When TlPbCeCl$_6$ (P$\bar{3}$1c) is calculated with r2SCAN+U, the average volume per atom is 35.2 Å³/atom. We ran r2SCAN+rVV10 on Tl$_2$TcBr$_5$Cl (I4mm) and found that its average volume per atom is 29.1 Å³/atom. We ran r2SCAN+rVV10 on SrCaSnCl$_6$ (P4$_2$nm) and found that its average volume per atom is 30.7 Å³/atom. We ran r2SCAN+rVV10 on C$_9$H$_{15}$NO$_2$ (P1) and found that its average volume per atom is 8.2 Å³/atom. Measurements on C12H32O22Yb2 (P-1) find a volume of 8.94 Å³/atom (100 K, diffraction). We ran r2SCAN+rVV10 on C$_{12}$H$_{32}$O$_{22}$Yb$_2$ (P$\bar{1}$) and found that its average volume per atom is 8.4 Å³/atom. In the lab, LiNb6Cl19 (Pmma) shows a volume of 23.55 Å³/atom (diffraction). We ran r2SCAN+rVV10 on LiNb6Cl19 (Pmma) and found that its average volume per atom is 23.4 Å³/atom. We ran DFT-r2SCAN on Cu$_2$MnHfS$_4$ (I$\bar{4}$2m) and found that its average volume per atom is 20.2 Å³/atom. We ran DFT-r2SCAN on Li3Ce3PaS8 (R-3m) and found that its average volume per atom is 24.1 Å³/atom. We ran r2SCAN+U on K$_3$U$_4$O$_{12}$ (R$\bar{3}$m) and found that its average volume per atom is 16.4 Å³/atom. We ran DFT-r2SCAN on Sr$_2$IrGe$_2$ (C2/m) and found that its average volume per atom is 24.9 Å³/atom. We ran DFT-r2SCAN on HfTiCoIr (F$\bar{4}$3m) and found that its average volume per atom is 15.6 Å³/atom. When RbGeVSe$_3$ (P2$_1$/m) is calculated with r2SCAN+rVV10, the average volume per atom is 26.1 Å³/atom. Measurements on ScSe (Fm-3m) find a volume of 20.09 Å³/atom (diffraction). We ran r2SCAN+rVV10 on ScSe (Cmcm) and found that its average volume per atom is 22.4 Å³/atom. When K5Li2EuF10 (Pnma) is measured, the volume is 15.18 Å³/atom (295 K, diffraction). We ran DFT-r2SCAN on K5Li2EuF10 (Pnma) and found that its average volume per atom is 14.9 Å³/atom. When CuMg2F6 (Cmce) is calculated with r2SCAN+U, the average volume per atom is 10.6 Å³/atom. When KNaPtF6 (P312) is calculated with DFT-r2SCAN, the average volume per atom is 17.0 Å³/atom.